DFT results

| compound | symmetry | case | observed | method | remark | result |
|---|---|---|---|---|---|---|
| LiSbTi2O6 | R3, #146 | - | - | PBE | - | mean electronic dielectric constant ε_∞ 6.522; orientationally averaged refractive index in the long-wavelength limit 2.554; n_e − n_o -0.353 |
| InSe | Pnnm, #58 | (010) face, t_film = 5.5 Å | - | PET-OMat-S (machine-learned potential) | - | γ_surf 0.45 J/m2 |
| Rb2LiRhCl6 | P-3m1 | (10-10) surface, 17.9 Å film | - | BLYP | - | ionization potential 5.05 eV |
| ZrSiTe | P4/nmm | sheet, 2 layers | - | r2SCAN+D3(BJ) | - | ⟨d_NN⟩ 2.777 Å; thickness t measured between outermost atomic centres 16.91 Å; mean interlayer distance 9.882 Å |
| La2Ni2In | P4/mbm, #127 | - | - | PBE | - | DOS within ~0.2 eV of E_F 0.657 states/eV per atom |
| B2 RhAl | Pm-3m | (110) surface, 4.2 Å film | - | LDA | - | calculated band gap 0.00 eV |
| InGa3Te4 | I-42m, #121 | - | - | r2SCAN | doubtful: the cell and its end members may not have kept one structure | mixing energy relative to InTe and GaTe in the I4/mcm structure 31.35 meV per atom |
| corundum V2O3 | R-3c | (0001) surface, 4.7 Å film | V2O3 (R-3c): work function = 4.9 eV (photoemission spectroscopy) | PBEsol+U | - | E_vac − E_F 2.91 eV |
| In2CS | R3m | As substituting for C, 25% As | - | PBEsol | - | lattice parameter a 3.926 Å; lattice parameter c 19.92 Å; average nearest-neighbor distance at the 4-coordinate dopant site 2.576 Å; volumetric strain based on volume per atom 8.185 % |
| gahnite (ZnAl2O4) | - | - | volume = 9.46 Å³/atom (diffraction) | r2SCAN+D3(BJ)-ATM | - | volume 9.4 Å3/atom |
| Al5GaAs4Sb2 | Cm, #8 | - | - | WC | doubtful: it includes the strain energy of another functional's geometry | ΔE_f -0.32 eV per atom |
| GeSi3 | C2/m, #12 | - | - | LDA | - | volume 20.4 Å3/atom |
| InGaSSe | R3m, #160 | - | - | PBE0@PBE | - | calculated band gap 1.93 eV |
| 4H-SiC | - | (10-10) face, H-passivated thin film, t = 8.0 Å | - | PET-OMat-S (machine-learned potential) | - | surface formation energy with respect to the bulk and H2 molecules -0.170 J/m2 |
| AlGa5As4Sb2 | P1 | - | - | r2SCAN | - | ΔE_f -0.38 eV per atom |
| Sn3S2Se4 | - | Fe substituting for Sn (next to 3 S and 3 Se) in a sheet, 1 in 9 | - | PBE | - | calculated largest energy gap near the Fermi level 0.466 eV; calculated gap between the highest occupied and lowest unoccupied levels 0.000 eV |